{"compound": "orthorhombic ordered Ga₀.₂Al₀.₈Sb(010) slab", "space_group": "No. 44", "system": "10.9-Å-thick slab", "method": "DFT (r2SCAN)", "IP [eV]": 5.0}
{"compound": "orthorhombic ordered MoAs₀.₅P₀.₅", "space_group": "No. 31", "method": "DFT-PBE", "formation energy from the elements [eV/atom]": -0.4}
{"compound": "rhombohedral ordered AgCl₀.₅Br₀.₅", "space_group": "No. 166", "method": "PBE+D3(BJ)", "formation energy from the elements [eV/atom]": -0.5}
{"compound": "monoclinic RuAs₄(010) slab", "space_group": "No. 14", "system": "10.2-Å-thick slab", "method": "DFT (r2SCAN)", "surface energy σ [J/m2]": 1.3}
{"compound": "tetragonal BaPd₂Bi₂", "space_group": "No. 123", "method": "DFT-PBEsol", "near-Fermi-level density of states (DOS, window half-width ≈ 0.4 eV) [states/eV per atom]": 0.580}
{"compound": "monoclinic GaAlO₃", "space_group": "No. 4", "system": "N(O) (next to 1 Al and 2 Ga), x_N = 16.7%", "method": "DFT-PBEsol", "total spin moment m_s of the cell [Bohr magnetons]": 1, "largest atomic spin magnetic moment [Bohr magnetons]": 0.538}
{"compound": "trigonal ordered Sc₀.₅Ga₀.₅N(11-20) slab", "space_group": "No. 156", "system": "10.1-Å-thick slab", "method": "optB86b-vdW", "E_vac − E_CBM [eV]": 2.7}
{"compound": "trigonal ordered W₀.₅Mo₀.₅SeTe", "space_group": "No. 156", "system": "Bi(Se) (next to 3 Mo), 1/8 substitution", "method": "rev-vdW-DF2", "cell parameter a [Å]": 3.430, "unit-cell edge length c [Å]": 13.68, "avg. dopant–NN distance (3 neighbors) [Å]": 2.853, "per-atom volume change ΔV/V_0 [%]": 1.358}
{"compound": "hexagonal NbWSe₄", "space_group": "No. 187", "system": "Mo(W), 1/4 substitution", "method": "r2SCAN+rVV10", "remark": "doubtful: the cells may differ in a second way, such as a distortion that only some of them made, so their differences needn't come from the stated change", "ΔE_sub [eV]": -0.5}
{"compound": "CaC2-type lanthanum dicarbide", "method": "DFT-PBE", "mean atomic volume [Å³ per atom]": 17, "observed": "volume = 16.95 Å³/atom (diffraction)"}
{"compound": "monoclinic GaAlGeO₅", "space_group": "No. 7", "method": "DFT-PBE", "cell parameter a [Å]": 5.825, "b [Å]": 8.140, "unit-cell edge length c [Å]": 10.12}
{"compound": "scheelite-type NaO₄I(001) slab", "system": "14.7-Å-thick slab", "method": "SCAN", "computed band gap [eV]": 2.6}